First-principles data

Task: estimate the an optimally tuned hybrid with spin-orbit coupling result for LaOS (space group Cmce).
Answer: calculated E_gap 3.07 eV
Experiment gives it a band gap of 2.56 eV (powder, diffuse reflectance).

Q: What does HSE06 give for SrAl2SiO3N2 (space group P2_12_12_1)?
A: The calculated E_gap is 5.26 eV.

Q: What does r2SCAN+U give for K2NaVOF5 (space group I4mm)?
A: The calculated E_gap is 2.33 eV.

Q: What does HSE06 give for MnI2·2H2O (space group C2/m)?
A: The calculated E_gap is 3.89 eV.

Q: What does an optimally tuned hybrid give for CaAl2Si6O16 (space group P1)?
A: The calculated E_gap is 8.88 eV.

Task: estimate the DD-r2SCANH result for Mg3V2O8 (space group Cmce).
Answer: calculated E_gap 6.30 eV
In experiments on Mg3V2O8 (Cmce), the optical gap is 3.85 eV (fundamental absorption boundary, optical absorption).

Q: What does r2SCANh give for LuGaO3 (space group P6_3cm)?
A: The calculated E_gap is 4.37 eV.

Q: What does HSE06+D3 give for InSeCl (space group P21/c)?
A: The calculated E_gap is 2.95 eV.

Q: What does DD-r2SCANH with spin-orbit coupling give for Ag2HgSiSe3S (space group Pmn21)?
A: The calculated E_gap is 1.37 eV.

Task: estimate the r2SCAN result for CaCu5 (space group P6/mmm).
Answer: calculated E_gap 0.00 eV

Task: estimate the DD-RSH-CAM with spin-orbit coupling result for Ca4ZnO5 (space group I4).
Answer: calculated E_gap 6.29 eV

Q: What does HSE06 give for Sr2NCl (space group R-3m)?
A: The calculated E_gap is 2.88 eV.

Q: What does an optimally tuned hybrid with spin-orbit coupling give for Ba3TiO5 (space group I4/mcm)?
A: The calculated E_gap is 4.84 eV.

Q: What does DD-RSH-CAM with spin-orbit coupling give for Ta2O5 (space group C2)?
A: The calculated E_gap is 4.64 eV.
In experiments on Ta2O5 (phase not stated), the band gap is 4.2 eV (300 K).

Q: What does HSE06 give for AlI3Cl4 (space group Pmn21)?
A: The calculated E_gap is 2.12 eV.

Q: What does r2SCAN0 give for Ag2GaBS4 (space group I-4)?
A: The calculated E_gap is 3.89 eV.